Computed values

HSE06 run on Al2In3Ga3N8 (P3m1) (remark: without LO-TO splitting) finished: highest zone-center phonon = 824 cm-1
PBEsol run on Al2CO (R-3m), +1% biaxial strain in the (11-20) plane finished: calculated band gap = 0.47 eV
r2SCAN run on PtNiAgAl3 intermetallic (P4mm) finished: density of states within about 0.2 eV of the Fermi level = 0.278 states/eV per atom
r2SCAN+SOC run on Ta2NbRu6Pt3 intermetallic (C2/m) finished: density of states within about 0.4 eV of the Fermi level = 0.691 states/eV per atom, energy of mixing from NbRu2Pt and TaRu2Pt in the P4/mmm structure = -0.043 meV/atom
r2SCAN run on β-Lu2Si2O7, at p = 8 GPa finished: volume = 11.9 Å³/atom [measured: Lu2Si2O7 (C2/m) at ambient pressure: volume 12.51 Å³/atom (293 K, diffraction)]
PBEsol run on CdK2SiO4 (I-4) (remark: without LO-TO splitting) finished: highest zone-center phonon = 856 cm-1
PBEsol run on MgCu2SiS4 (Pmn21) finished: lowest optical phonon at the zone centre (negative if imaginary) = 58.22 cm⁻¹, mean electronic relative permittivity = 6.897, long-wavelength refractive index (mean over directions) = 2.626
r2SCAN+D3(BJ)-ATM run on rubidium silver rhodium hydride (Rb2AgRhH6) (P-3m1), (0001)-plane biaxial strain: -3% finished: lowest optical phonon at the zone centre (negative if imaginary) = 31.61 cm⁻¹, mean electronic relative permittivity = 3.589, long-wavelength refractive index (mean over directions) = 1.895, birefringence (extraordinary less ordinary index) = 0.393